the RPA on formation and cohesion (on PBEsol's orbitals) gives orthorhombic Sr$_{2}$Si an atomisation energy per atom within the random phase approximation (RPA) of 2.87 eV atom⁻¹ and a compound formation energy from RPA total energies of -0.42 eV atom⁻¹. Experimentally, it has a formation enthalpy of -119.1 kJ/mol (powder, 298 K, Knudsen effusion mass spectrometry and weight loss). the RPA on formation and cohesion (on PBEsol's orbitals) predicts that cubic Rh$_{3}$TlB (Pm$\bar{3}$m, cubic) has an atomisation energy per atom within the random phase approximation (RPA) of 4.96 eV atom⁻¹ and a compound formation energy from RPA total energies of -0.18 eV atom⁻¹. the RPA on formation and cohesion (on PBEsol's orbitals) predicts that tetragonal ZrIn (P4/mmm, tetragonal) has an atomisation energy per atom within the random phase approximation (RPA) of 4.59 eV atom⁻¹. the RPA on formation and cohesion (on PBEsol's orbitals) gives hexagonal NaCdIn (P$\bar{6}$m2, hexagonal) an atomisation energy per atom within the random phase approximation (RPA) of 1.57 eV atom⁻¹. the RPA on formation and cohesion (on PBEsol's orbitals) gives KBrO3 (R3m) an atomisation energy per atom within the random phase approximation (RPA) of 2.49 eV atom⁻¹ and a compound formation energy from RPA total energies of -0.68 eV atom⁻¹. Experiment gives KBrO3 (R3m) a formation enthalpy of -360.2 kJ/mol (298 K). the RPA on formation and cohesion (on PBEsol's orbitals) predicts that Pd5In4 (P-3m1) has an atomisation energy per atom within the random phase approximation (RPA) of 3.56 eV atom⁻¹. the RPA on formation and cohesion (on PBEsol's orbitals) predicts that cubic Zr$_{3}$In (Pm$\bar{3}$m, cubic) has an atomisation energy per atom within the random phase approximation (RPA) of 5.38 eV atom⁻¹. the RPA on formation and cohesion (on PBEsol's orbitals) predicts that monoclinic SrY$_{2}$TiO$_{6}$ (P2$_{1}$, monoclinic) has an atomisation energy per atom within the random phase approximation (RPA) of 6.37 eV atom⁻¹. the RPA on formation and cohesion (on PBE's orbitals) gives ScZrN2 (I41/amd) an atomisation energy per atom within the random phase approximation (RPA) of 6.76 eV atom⁻¹ and a compound formation energy from RPA total energies of -1.97 eV atom⁻¹. the RPA on formation and cohesion (on PBEsol's orbitals) predicts that Li9Sn2Si (Pm) has an atomisation energy per atom within the random phase approximation (RPA) of 2.34 eV atom⁻¹. the RPA on formation and cohesion (on PBEsol's orbitals) gives hexagonal ordered Zr$_{0.5}$Ti$_{0.5}$As (P6$_{3}$mc, hexagonal) an atomisation energy per atom within the random phase approximation (RPA) of 5.12 eV atom⁻¹. the RPA on formation and cohesion (on PBEsol's orbitals) gives MgB2C2 (Pnnm) an atomisation energy per atom within the random phase approximation (RPA) of 5.49 eV atom⁻¹ and a compound formation energy from RPA total energies of -0.24 eV atom⁻¹. the RPA on formation and cohesion (on PBEsol's orbitals) predicts that quartz-type BPO$_{4}$ has an atomisation energy per atom within the random phase approximation (RPA) of 5.47 eV atom⁻¹ and a compound formation energy from RPA total energies of -2.39 eV atom⁻¹. the RPA on formation and cohesion (on PBEsol's orbitals) gives orthorhombic Pd$_{3}$Sb (Pmmn, orthorhombic) an atomisation energy per atom within the random phase approximation (RPA) of 3.76 eV atom⁻¹ and a compound formation energy from RPA total energies of -0.43 eV atom⁻¹. the RPA on formation and cohesion (on PBEsol's orbitals) predicts that zinc-blende GaSb (F$\bar{4}$3m, cubic) has an atomisation energy per atom within the random phase approximation (RPA) of 2.90 eV atom⁻¹ and a compound formation energy from RPA total energies of -0.22 eV atom⁻¹. When it is measured, the cohesive energy is 138.4 kcal/mol (sphalerite, heat of atomization from formation and evaporation heats) and the formation enthalpy is -41.9 kJ/mol. the RPA on formation and cohesion (on PBEsol's orbitals) gives Ba2AsF (Pmmn) an atomisation energy per atom within the random phase approximation (RPA) of 4.01 eV atom⁻¹. the RPA on formation and cohesion (on PBEsol's orbitals) gives tetragonal Sc$_{2}$Pd$_{2}$In (P4/mbm, tetragonal) an atomisation energy per atom within the random phase approximation (RPA) of 4.20 eV atom⁻¹. the RPA on formation and cohesion (on PBEsol's orbitals) gives Li7GaSi2 (R-3m) an atomisation energy per atom within the random phase approximation (RPA) of 2.45 eV atom⁻¹ and a compound formation energy from RPA total energies of -0.29 eV atom⁻¹. the RPA on formation and cohesion (on PBEsol's orbitals) gives MnP-type MoAs (Pnma, orthorhombic) an atomisation energy per atom within the random phase approximation (RPA) of 4.92 eV atom⁻¹. the RPA on formation and cohesion (on PBEsol's orbitals) gives L12 Pd$_{3}$Sn an atomisation energy per atom within the random phase approximation (RPA) of 3.99 eV atom⁻¹. the RPA on formation and cohesion (on PBEsol's orbitals) gives ZrPdSn (F-43m) an atomisation energy per atom within the random phase approximation (RPA) of 5.10 eV atom⁻¹. the RPA on formation and cohesion (on PBEsol's orbitals) predicts that cubic Ca$_{3}$In (Fm$\bar{3}$m, cubic) has an atomisation energy per atom within the random phase approximation (RPA) of 1.91 eV atom⁻¹. the RPA on formation and cohesion (on PBEsol's orbitals) gives monoclinic CsSnAs (C2/m, monoclinic) an atomisation energy per atom within the random phase approximation (RPA) of 2.66 eV atom⁻¹. the RPA on formation and cohesion (on PBEsol's orbitals) gives Sc2InGa (Fm-3m) an atomisation energy per atom within the random phase approximation (RPA) of 3.56 eV atom⁻¹. the RPA on formation and cohesion (on PBEsol's orbitals) predicts that ZrIn3 (I4/mmm) has an atomisation energy per atom within the random phase approximation (RPA) of 3.58 eV atom⁻¹. the RPA on formation and cohesion (on PBEsol's orbitals) gives monoclinic RbLiMoO$_{4}$ (Cc, monoclinic) an atomisation energy per atom within the random phase approximation (RPA) of 4.80 eV atom⁻¹ and a compound formation energy from RPA total energies of -2.19 eV atom⁻¹. the RPA on formation and cohesion (on PBEsol's orbitals) predicts that half-Heusler LiCdP (F$\bar{4}$3m, cubic) has an atomisation energy per atom within the random phase approximation (RPA) of 2.45 eV atom⁻¹ and a compound formation energy from RPA total energies of -0.53 eV atom⁻¹.